Computed values

At the PET-OMat-S (machine-learned potential) level, L12 Ni3Ge shows a longitudinal speed of sound in a polycrystal of 5.809 km/s, a transverse speed of sound in a polycrystal of 3.107 km/s and an elastic Debye temperature of 459.7 K.
At the DFT (LDA) level, ordered Sn0.125Ge0.875 (space group #215) (using the SnSi7 cell parameters) shows a longitudinal speed of sound in a polycrystal of 5.319 km/s, a transverse speed of sound in a polycrystal of 2.938 km/s and an elastic Debye temperature of 353.3 K.
At the DFT-r2SCAN level, LaPb3 (space group Pm-3m) shows a longitudinal speed of sound in a polycrystal of 2.767 km/s, a transverse speed of sound in a polycrystal of 1.416 km/s and an elastic Debye temperature of 151.7 K.
At the PET-OMat-S (machine-learned potential) level, YGa3 intermetallic (space group #221) (using the YAl3 cell parameters) shows a longitudinal speed of sound in a polycrystal of 4.172 km/s, a transverse speed of sound in a polycrystal of 2.333 km/s and an elastic Debye temperature of 287.8 K.
At the MACE-MPA-0 (machine-learned potential) level, ScPdSn (space group F-43m) shows a longitudinal speed of sound in a polycrystal of 4.130 km/s, a transverse speed of sound in a polycrystal of 2.034 km/s and an elastic Debye temperature of 241.4 K.
At the MACE-MPA-0 (machine-learned potential) level, L21 Ni2MgSn shows a longitudinal speed of sound in a polycrystal of 4.941 km/s, a transverse speed of sound in a polycrystal of 2.538 km/s and an elastic Debye temperature of 345.9 K.
At the PET-OMat-S (machine-learned potential) level, alpha′-Ag3In (space group #221) shows a longitudinal speed of sound in a polycrystal of 3.107 km/s, a transverse speed of sound in a polycrystal of 1.127 km/s and an elastic Debye temperature of 142.8 K.
At the PET-OMAD-S (machine-learned potential) level, rock-salt ScN shows a longitudinal speed of sound in a polycrystal of 9.634 km/s, a transverse speed of sound in a polycrystal of 6.075 km/s and an elastic Debye temperature of 891.4 K. When it is measured, the Debye temperature is 721 K.
At the PET-OMat-S (machine-learned potential) level, InGaAlSb3 (space group Cc) shows a longitudinal speed of sound in a polycrystal of 3.883 km/s, a transverse speed of sound in a polycrystal of 2.185 km/s and an elastic Debye temperature of 227.8 K.
At the DFT-PBEsol level, CoAgAl2 intermetallic (space group #123) shows a longitudinal speed of sound in a polycrystal of 5.724 km/s, a transverse speed of sound in a polycrystal of 3.037 km/s and an elastic Debye temperature of 423.2 K.
According to DFT (LDA), rock-salt CdO has a longitudinal speed of sound in a polycrystal of 5.257 km/s, a transverse speed of sound in a polycrystal of 2.494 km/s and an elastic Debye temperature of 358.9 K. As measured, CdO (Fm-3m) has a Debye temperature of 255 K (NaCl structure, diffraction, divalent-ion scattering factors, X-ray Debye-Waller factors).
At the DFT-PBEsol level, tetrataenite (NiFe) shows a longitudinal speed of sound in a polycrystal of 6.258 km/s, a transverse speed of sound in a polycrystal of 3.446 km/s and an elastic Debye temperature of 517.5 K. Measurements on NiFe (alloy, Fm-3m) find a Debye temperature of 419 K (from elastic constants, from low-temperature single-crystal elastic constants).